Simulation summary

CdZnW2O8 (space group P2), +1.2% uniaxial strain along [100]
functional: PBE
V/N: 12 Å³ per atom

CuAlO₂ (cuprous aluminate) (space group P4mm)
functional: PBE
V/N: 11 Å³ per atom
measured: CuAlO2 (R-3m): volume 10.04 Å³/atom (diffraction)

ordered ZnGa₁.₅Al₀.₅O₄ (space group R-3m), (0001) in-plane biaxial strain of +0.75%
functional: PET-OMat-S+D3(BJ) (machine-learned potential)
V/N: 10 Å³ per atom

Pb4SnS2Te3 (space group C2/m)
functional: PBEsol
V/N: 30 Å³ per atom

V2GaO4 (space group Fd-3m), +1% biaxial strain in the (110) plane
functional: LDA
V/N: 10 Å³ per atom

FeCo₂ (space group R3m), (10-10) in-plane biaxial strain of +1.5%
functional: SevenNet-l3i5 (machine-learned potential)
V/N: 12 Å³ per atom

Lu2ErFe (space group Pnma)
functional: PBE
V/N: 24 Å³ per atom

Na₂FeO₄ (sodium ferrate) (space group Cmcm), spin polarisation off
functional: r2SCAN
V/N: 13 Å³ per atom